1. orthorhombic HfGeO4 (space group Pmmn): DFT (PBEsol) hole mass (harmonic mean over directions) 1.570 m_e
2. hexagonal intermetallic HfCuIn (space group P-62m), biaxially strained by +0.5% in the (0001) plane: r2SCAN meta-GGA density of states within about 0.2 eV of the Fermi level 0.324 states/eV per atom, energy relative to the unstrained cell 0.626 meV/atom, mean in-plane stress, positive in tension 0.904 GPa
3. trigonal intermetallic In2Al7 (space group P-31m): vdW-DF-cx density of states within about 0.2 eV of the Fermi level 0.373 states/eV per atom
4. tetragonal lanthanum copper selenide LaCuSe (space group P4/nmm): MS0 density of states within about 0.2 eV of the Fermi level 0.093 states/eV per atom
5. tetragonal strontium indium gold nitride Sr4In3AuN4 (space group I4mm): HSE06 hybrid DFT density of states within about 0.4 eV of the Fermi level 0.192 states/eV per atom
6. cubic intermetallic TaFe3 (space group Fm-3m): DFT (PBEsol) density 11.75 g/cm³, mean distance to the nearest neighbour 2.519 Å, lattice constant a 5.818 Å, mean distance from the Fe site to its 12 nearest neighbours 2.649 Å
7. orthorhombic iridium indium boride Ir2InB (space group Cmcm), +0.5% uniaxial deformation along [010]: r2SCAN meta-GGA energy relative to the unstrained cell 0.275 meV/atom, uniaxial stress, positive in tension 1.306 GPa
8. trigonal strontium yttrium oxide Sr2YO3 (space group P-3m1), P-3m1-type order, 33% pairs of dissimilar atoms: WC density of states within about 0.4 eV of the Fermi level 0.236 states/eV per atom
9. HfTaV2Ge2 (space group P4mm): DFT (PBEsol) elastic constant C33 358.2 GPa, elastic constant C44 80.94 GPa, Poisson's ratio (Hill average) 0.347
10. trigonal scandium indium aluminum nitride ScInAlN3 (space group P3m1), +2.4% strain along the [0001] axis, no transverse cell relaxation: r2SCAN meta-GGA hole mass (harmonic mean over directions) 0.541 m_e, energy relative to the unstrained cell 5.406 meV/atom, uniaxial stress, positive in tension 5.655 GPa
11. triclinic C26H12Se8 (space group P-1), lattice parameters set to C26H12S8 values: r2SCAN+D3(BJ) calculated band gap 1.27 eV
12. tetragonal La3Ta2N5O2 (space group I4/mmm): EV93 calculated band gap 0.72 eV
13. cubic intermetallic Au2ZnIn3 (space group Pn-3m): HSE12s calculated band gap 0.00 eV
14. guanajuatite (Bi2Se3), biaxially strained by +0.75% in the (001) plane: r2SCAN meta-GGA lattice constant a 12.45 Å, lattice constant b 4.167 Å, lattice constant c 11.57 Å, density 7.249 g/cm³, mean distance to the nearest neighbour 2.771 Å, shortest distance from Se to its first shell of neighbours 2.713 Å; vs expt.: Bi2Se3 (Pnma): a = 11.83, b = 4.09, c = 11.62 Å (diffraction, on the paper's own axes); unstrained Bi2Se3 (R-3m): density = 7.702 g/cm³ (293 K)
15. Nb2Co7 (space group C2/m): DFT (PBEsol) volume 11.6 Å³ per atom
16. rhombohedral AuSbO2 (space group R-3m): MS0 formation energy -0.03 eV per atom
17. C6H7N3O3 (space group P21/c), -0.8% biaxial strain in the (001) plane: PET-OMat-S+D3(BJ) (machine-learned potential) energy relative to the unstrained cell 0.114 meV/atom, mean in-plane stress, positive in tension -0.214 GPa
18. tetragonal intermetallic Ti2Au2AlIn (space group P-4m2): DFT (PBEsol) (remark: doubtful) hole mass (harmonic mean over directions) 1.032 m_e
19. CrTa4NbSi6 (space group P2/m): r2SCAN meta-GGA bulk modulus 143 GPa
20. orthorhombic In4AlAs4Sb (space group Imm2): r2SCAN meta-GGA (remark: doubtful: the gap is so narrow that the bands may be inverted) hole mass (harmonic mean over directions) 0.058 m_e
21. rhombohedral intermetallic Y2ScMo9 (space group R-3m): SevenNet-0 (machine-learned potential) formation energy 0.03 eV per atom
22. triclinic C8H7BrO2 (space group P-1): r2SCAN+D3(BJ) volume 10.4 Å³ per atom; vs expt.: volume = 10.70 Å³/atom (173 K, diffraction)
23. rhombohedral thallium lithium bismuth chloride TlLi2BiCl6 (space group R-3): DFT-LDA calculated smallest direct gap 3.203 eV
24. tetragonal intermetallic MnCoZn2 (space group I4/mmm), P = 3 GPa: HISS density of states within about 0.2 eV of the Fermi level 0.251 states/eV per atom, spin polarisation near the Fermi level -7.52 %, largest spin moment on one atom 4.192 μB
25. hexagonal SnClI3 (space group P6_3mc): rev-vdW-DF2 calculated band gap 1.02 eV
26. monoclinic intermetallic Ca3Al2In4 (space group C2/m): HSEsol calculated band gap 0.00 eV
27. orthorhombic tin silicide SnSi5 (space group C222): mBEEF formation energy 0.10 eV per atom
28. orthorhombic Y2Ga4ScAlN8 (space group Amm2), -3% uniaxial deformation along [001]: HSE06 hybrid DFT calculated smallest direct gap 2.921 eV, median energy of the optical transitions 7.655 eV
29. tetragonal vanadium palladium silicide VPd5Si (space group P4/mmm), lattice parameters set to TiPd5Si values: r2SCAN meta-GGA magnetic moment 0.23 μB per atom
30. AgGaSe2 (space group P42/m): M06-SX calculated band gap 3.61 eV; vs expt.: AgGaSe2 (I-42d): band gap = 1.7 eV (optical absorption edge)
31. Heusler TaCo2Al, biaxially strained by +1% in the (110) plane: vdW-DF-cx calculated band gap 0.00 eV
32. orthorhombic intermetallic MnFe14Co (space group Cmmm): DFT (PBEsol) density of states within about 0.4 eV of the Fermi level 0.987 states/eV per atom, spin polarisation near the Fermi level 31.28 %, largest spin moment on one atom 2.293 μB